According to HSEsol, CdHgSSe (space group R3m) (+1.6% strain applied along the [0001] axis) has a calculated bandgap of 0.64 eV.
According to DFT (PBEsol), tetragonal BaO3Ti (space group P4mm) (ε_biax = +0.75% in the (001) plane) has a calculated bandgap of 1.80 eV. When unstrained BaO3Ti (P4mm) is measured, the band gap is 3.4 eV (bulk).
At the DFT (PBE) level, intermetallic BaLi2 (space group P6/mmm) (lattice parameters set to BaAu2 values) shows a calculated bandgap of 0.00 eV.
According to GW (G0W0@PBE), ZrPtS4 (zirconium platinum sulfide) (space group P2/m) has a calculated bandgap of 1.37 eV.
According to SCAN, intermetallic Ti3TaNi2Al6 (space group P2/m) has a calculated bandgap of 0.00 eV.
At the optB86b-vdW level, MnCuSb (space group F-43m) (remark: not the ground state) shows a calculated bandgap of 0.00 eV. As measured, it has a band gap of 0 eV (a metal, no gap).
According to HSEsol, In4PAs3 (space group Cmm2) (+3.6% biaxial strain in the (100) plane) (remark: doubtful: the step to a band edge, which was taken from another method's bands, may not hold here) has a calculated bandgap of 0.00 eV.
According to DFT (PBEsol), sulvanite-type Cu3Se4Ta (space group P-43m) has a calculated bandgap of 1.57 eV. As measured, Cu3Se4Ta (P-43m) has a band gap of 2.36 eV (powder, optical measurement).
According to rev-vdW-DF2, F2N2ScTa (space group P-4m2) has a calculated bandgap of 2.43 eV.
According to PBE0, SeTeZn2 (space group P3m1) has a calculated bandgap of 1.77 eV. In experiments on ZnSe0.5Te0.5 (alloy, F-43m), the band gap is 2.3 eV.
According to DFT (PBEsol), LiCuS (lithium copper sulfide) (space group P63/mmc) has a calculated bandgap of 0.71 eV. Measurements on LiCuS (phase not stated) find an optical gap of 2.0 eV (assuming indirect transition, sputtered film, optical transmission and reflection).
At the PW91 level, CGe3 (space group Cm) shows a calculated bandgap of 0.00 eV.
At the GW (G0W0@PBE) level, Ge4S2SeTe (space group Pm) (ε_biax = +1% in the (001) plane) shows a calculated bandgap of 1.09 eV.
At the RPBE level, cubic ILi shows a calculated bandgap of 4.46 eV. As measured, it has a band gap of 6.1 eV (rock salt, mostly low-temperature values).
According to PBE+D3(BJ), W2ZrS6 (tungsten zirconium sulfide) (space group P3m1) (ε_biax = -1% in the (0001) plane) has a calculated bandgap of 0.00 eV.
According to DFT (r2SCAN), GeSi (space group P21/m) ((001) biaxial strain, ε∥ = +2%, ε⊥ = 0) has a calculated bandgap of 0.67 eV. Measurements on Si0.5Ge0.5 (alloy, amorphous) find an optical gap of 1.45 eV (film, hydrogenated a-Si,Ge:H, about 50 at.% Ge, glow discharge, Tauc plot).